DFT results

Compound	Space group	Case	Theory	Remark	Result	expt.
α-PbO	-	-	rVV10	doubtful	reciprocal of the direction-averaged inverse hole effective mass 0.430 m0	-
rock-salt NaF	Fm3̄m, no. 225	+1% (111) biaxial strain	GGA-PBE	-	ε(0) 5.7	unstrained NaF (Fm-3m): static permittivity 5.1 (table mostly at 300 K)
NbTaMo2	Fm-3m	-	GGA-PBE	-	compression modulus 225 GPa	-
Nb₃V₂N₅	Amm2, no. 38	+1% (100) biaxial strain	GGA-PBEsol	-	cell volume per atom 9.9 Å³ per atom	-
alpha-PbO₂	-	-	optB88-vdW	doubtful: it relaxed to a cell whose proportions differ from the given one's by over 8%	compression modulus 81 GPa	bulk modulus 141 GPa (II)
ZnCdV₂O₇	C2, no. 5	C2-ordered, unlike-pair fraction 33%	GGA-PBEsol	-	total energy with respect to the C2 configuration with 100% unlike-atom pairs 11.58 meV per atom	-
WMoIrCoCu₄	Amm2, no. 38	+0.5% (001) biaxial strain	PET-OMat-S (machine-learned potential)	-	cell volume per atom 13.2 Å³ per atom	-
In₂Ga₃B₃N₈	Pm, no. 6	-	PET-OMAD-S (machine-learned potential)	-	lowest zone-center optical phonon frequency (negative if imaginary) -167.7 cm⁻¹	-
ordered Ba₀.₅Sr₀.₅HfO₃	P4/mmm, no. 123	-	GGA-PBE	-	average electron effective mass 0.46 m0	-
MoVS₃Te	Pmn2₁, no. 31	-	MACE-MPA-0 (machine-learned potential)	doubtful: it includes the strain energy of another functional's geometry	formation energy per atom -0.66 eV atom⁻¹	-
Zr₂PtAg	P4/mmm, no. 123	-	EAM (force field)	doubtful: it relaxed to a cell whose proportions differ from the given one's by over 8%	cell volume per atom 20.1 Å³ per atom	-
LaIrSi3	I4mm	-1.5% biaxial strain in the (110) plane	MACE-MPA-0 (machine-learned potential)	-	cell volume per atom 18.1 Å³ per atom	unstrained LaIrSi3 (I4mm): volume 17.99 Å³/atom (diffraction)
B₂NP	R3m, no. 160	-	PBE0	-	calculated band gap 1.72 eV	-
Hf₃GeO₈	Amm2, no. 38	-	GGA-PBE	-	calculated min. direct gap 2.542 eV	-
Y₂Ni₃AsCl	R3m, no. 160	-	MACE-MPA-0 (machine-learned potential)	-	C44 11.20 GPa	-
YRu₂RhSi₂	Cmmm, no. 65	[100], [001] shear strain component = +2.25%	LDA	-	electronic density of states near the Fermi level (within about 0.2 eV) 0.662 states/eV per atom	-